DFT results

- Ca3Al4Sn2 (P-62m): MACE-MPA-0 (machine-learned potential) formation energy -0.38 eV per atom
- beta-YPS (C2/m, no. 12): DFT (PBEsol) formation energy -3.31 eV per atom
- TiCo₅S₆ (P3̄1m, no. 162): HSE06 hybrid DFT formation energy -0.40 eV per atom
- Ra₂SrWO₆ (C2/m, no. 12): rev-vdW-DF2 (remark: doubtful: it includes the strain energy of another functional's geometry) formation energy -2.91 eV per atom
- AgC₂S₂O₆F₆ (silver(II) trifluoromethanesulfonate) (P1̄, no. 2): HSE06+D3(BJ) formation energy -1.30 eV per atom
- PdSn2 (Fm-3m): HSE06 hybrid DFT formation energy -0.45 eV per atom [measured: PdSn2 (I41/acd): formation enthalpy = -150 kJ/mol (at 300 K, by direct drop calorimetry)]
- LaP2O4I (P4/mmm): HSE06 hybrid DFT (remark: doubtful: it includes the strain energy of another functional's geometry) formation energy -1.39 eV per atom
- BeCdSn₂SbAs₃ (Cm, no. 8): MACE-MPA-0 (machine-learned potential) formation energy -0.10 eV per atom
- ZrMoCN (P6̄, no. 174): r²SCAN+SOC formation energy -0.61 eV per atom
- Sr₄In₆O₁₂Te (I4̄3m, no. 217): HSE06 hybrid DFT formation energy -1.87 eV per atom
- ZnNi₂Ga (P4/mmm, no. 123): DFT (PBEsol) formation energy -0.36 eV per atom
- InAl₄AsSb₄ (R3m, no. 160): PET-OMat-S (machine-learned potential) formation energy -0.16 eV per atom
- SrPd₂Au (R3̄m, no. 166): r2SCAN meta-GGA formation energy -0.55 eV per atom
- ε-InSe (P-6m2): PBEsol+D3 (remark: doubtful: it includes the strain energy of another functional's geometry) formation energy -0.49 eV per atom [measured: InSe (phase not stated): formation enthalpy = -28 kcal/mol (298 K)]
- RbN₃ (rubidium azide) (P4/mmm, no. 123): RPA@r²SCAN formation energy 0.00 eV per atom [measured: RbN3 (I4/mcm): formation enthalpy = -0.29 kJ/mol]
- wurtzite-derived Zn₃MoN₄: DFT-LDA (remark: doubtful: it includes the strain energy of another functional's geometry) formation energy -0.49 eV per atom